Simulation summary

rutile stannic oxide (P4$_{2}$/mnm, #136) / rSCAN / volume: 12.0 Å³ per atom; vs experiment: volume = 11.91 Å³/atom (diffraction)
Sr$_{2}$Cu$_{2}$MgO$_{2}$Se$_{2}$ (I4/mmm, #139), at 16 GPa / PET-OMat-S (machine-learned potential) / volume: 14.6 Å³ per atom
C2H6Cl5SeTa (Cmc21), at 1 GPa / rVV10 / volume: 16.0 Å³ per atom
Au$_{2}$In$_{2}$Sb (P$\bar{3}$m1, #164), +2% biaxial strain in the (0001) plane / DFT (r2SCAN) / volume: 24.4 Å³ per atom
In$_{5}$GaSe$_{6}$ (Cm, #8), -1% biaxial strain in the (001) plane / PET-OMAD-S+D3(BJ) (machine-learned potential) / volume: 26.2 Å³ per atom
Mg$_{2}$AlSbN$_{4}$ (Pmn2$_{1}$, #31) / DFT (PBEsol) / volume: 12.6 Å³ per atom
CaSnTeO$_{6}$ (P312, #149), +2% uniaxial strain along [1-100] / hybrid DFT (HSE06) / volume: 13.6 Å³ per atom
LiHg$_{2}$AlSe$_{4}$ (I$\bar{4}$, #82) / r2SCAN+D3(BJ) / volume: 25.6 Å³ per atom